rev-vdW-DF2 predicts that molybdenum diphosphide in #12 (-2.4% strain applied along the [001] axis) has a density of states within about 0.2 eV of the Fermi energy of 0.295 states/eV per atom.
vdW-DF2 predicts that Zr2TaS5Te in #8 (remark: doubtful) has a density of states within about 0.2 eV of the Fermi energy of 0.434 states/eV per atom.
r2SCAN meta-GGA gives Ru8Co in #139 (at the lattice parameters of Fe8Co) a density of states within about 0.2 eV of the Fermi energy of 1.171 states/eV per atom, a spin polarization near the Fermi level of -6.82 % and a maximum atom-resolved spin moment of 1.747 μ_B.
r2SCAN meta-GGA predicts that Mo8Ru in I4/mmm has a density of states within about 0.2 eV of the Fermi energy of 0.827 states/eV per atom, a Voigt–Reuss–Hill shear modulus of 115.9 GPa, an E_Hill of 304.8 GPa, a C11 of 468.7 GPa, a C12 of 176.2 GPa and a C13 of 177.9 GPa.
r2SCAN meta-GGA predicts that TiFeRhGe in #216 has a density of states within about 0.2 eV of the Fermi energy of 0.452 states/eV per atom, an average vF of 3.038 10⁵ m/s, a spin polarization near the Fermi level of 69.35 %, a Voigt–Reuss–Hill shear modulus of 60.26 GPa, an E_Hill of 163.8 GPa and a C11 of 234.2 GPa.
MGGAC predicts that PtZn2Ge in #194 has a density of states within about 0.2 eV of the Fermi energy of 0.179 states/eV per atom.
HSE06 hybrid DFT gives Sc2PdSb3 in #115 (+1.5% isotropic strain within the (001) plane) a density of states within about 0.2 eV of the Fermi energy of 0.449 states/eV per atom.
r2SCAN+D3(BJ) predicts that NbWMoSe6 in #8 (at p = 3 GPa) has a density of states within about 0.2 eV of the Fermi energy of 0.378 states/eV per atom.
HSE06 hybrid DFT predicts that Au6In in #148 has a density of states within about 0.2 eV of the Fermi energy of 0.252 states/eV per atom.
GGA-PBEsol predicts that ZrPdAl in #74 has a density of states within about 0.2 eV of the Fermi energy of 1.070 states/eV per atom.
r2SCAN meta-GGA gives Fe2AlB2 MAB phase a density of states within about 0.2 eV of the Fermi energy of 0.174 states/eV per atom, a spin polarization near the Fermi level of 35.03 % and a maximum atom-resolved spin moment of 1.572 μ_B. In experiments on it, the ordered moment is 1.3 μB (for Fe, at 8 K, by neutron diffraction, on a powder).
DFT-LDA gives HfTiVTe6 in #156 a density of states within about 0.2 eV of the Fermi energy of 0.589 states/eV per atom, a spin polarization near the Fermi level of 37.89 % and a maximum atom-resolved spin moment of 1.246 μ_B.
HSE06 hybrid DFT predicts that Co7Ir in #123 has a density of states within about 0.2 eV of the Fermi energy of 0.371 states/eV per atom, a spin polarization near the Fermi level of -41.39 % and a maximum atom-resolved spin moment of 2.152 μ_B.
DFT-LDA predicts that Cd5Al2 in #139 (at p = 2.5 GPa) has a density of states within about 0.2 eV of the Fermi energy of 0.288 states/eV per atom.
M06-SX gives Ca2PdCuP2 in #187 a density of states within about 0.2 eV of the Fermi energy of 0.122 states/eV per atom.
LDA (VWN) predicts that CePt4In in F-43m has a density of states within about 0.2 eV of the Fermi energy of 0.859 states/eV per atom.
GGA-PBEsol predicts that Fe4Pt3Co in #12 has a density of states within about 0.2 eV of the Fermi energy of 0.855 states/eV per atom, a spin polarization near the Fermi level of -38.72 % and a maximum atom-resolved spin moment of 2.845 μ_B.
GGA-PBEsol predicts that Ag5Ni3 in #10 has a density of states within about 0.2 eV of the Fermi energy of 0.773 states/eV per atom, a Voigt–Reuss–Hill shear modulus of 42.29 GPa, an E_Hill of 115.8 GPa, a Poisson's ratio νH in the Hill approximation of 0.369, a longitudinal sound speed in the polycrystalline material of 4.420 km/s and an isotropic aggregate VS of 2.015 km/s.
DFT-LDA predicts that Sn2ZrS3Te3 in #156 has a density of states within about 0.2 eV of the Fermi energy of 0.269 states/eV per atom.
PBEsol+U gives europium in #194 a density of states within about 0.2 eV of the Fermi energy of 1.422 states/eV per atom, an average vF of 3.147 10⁵ m/s, a spin polarization near the Fermi level of 31.40 % and a maximum atom-resolved spin moment of 6.860 μ_B. Experiment gives Eu (phase not stated) an ordered moment of 5.9 μB (for Eu, 4.2 K, neutron diffraction).
r2SCAN meta-GGA predicts that Co3Ni2Cu2 in C2/m has a density of states within about 0.2 eV of the Fermi energy of 0.856 states/eV per atom, a spin polarization near the Fermi level of -66.96 % and a maximum atom-resolved spin moment of 1.986 μ_B.
DFT-LDA gives V4ZnAlC2 in P-6m2 (+3% uniaxial strain along [1-100], other dimensions held) a density of states within about 0.2 eV of the Fermi energy of 0.579 states/eV per atom.
GGA-PBEsol gives HfCoSi in #166 (at the lattice parameters of VCoSi) a density of states within about 0.2 eV of the Fermi energy of 0.392 states/eV per atom, a Voigt–Reuss–Hill shear modulus of 90.82 GPa, an E_Hill of 248.4 GPa, a C11 of 417.4 GPa, a C12 of 264.7 GPa and a C13 of 270.0 GPa.
vdW-DF-C09 predicts that Ti2Co3Al in #123 has a density of states within about 0.2 eV of the Fermi energy of 0.880 states/eV per atom, a spin polarization near the Fermi level of 17.47 % and a maximum atom-resolved spin moment of 0.742 μ_B.
r2SCAN meta-GGA predicts that MoIrRu3Ni3 in #115 (at the lattice parameters of MoIrCo3Ni3) has a density of states within about 0.2 eV of the Fermi energy of 1.002 states/eV per atom.
DFT-LDA predicts that ordered Zr2Te2.5S0.5 in #12 (+3% isotropic strain within the (010) plane) has a density of states within about 0.2 eV of the Fermi energy of 0.365 states/eV per atom.
GGA-PBEsol predicts that Li4PtO4 in #87 has a density of states within about 0.2 eV of the Fermi energy of 0.802 states/eV per atom.
r2SCAN meta-GGA gives TiNb2Ru4Al in #166 (+1% isotropic strain within the (0001) plane) a density of states within about 0.2 eV of the Fermi energy of 0.403 states/eV per atom, a strain energy Es of 3.820 meV atom⁻¹ and an average in-plane stress (tensile positive) of 3.947 GPa.
GAM gives Cu6InSn in P-6m2 a density of states within about 0.2 eV of the Fermi energy of 0.319 states/eV per atom.
HSE06 hybrid DFT predicts that Sb2AlP2As in #139 (remark: doubtful) has a density of states within about 0.2 eV of the Fermi energy of 0.200 states/eV per atom.
optB88-vdW gives ordered Mn2Ga0.5In0.5 in #65 a density of states within about 0.2 eV of the Fermi energy of 1.049 states/eV per atom.
WC predicts that calcium digermanide in #136 has a density of states within about 0.2 eV of the Fermi energy of 0.321 states/eV per atom.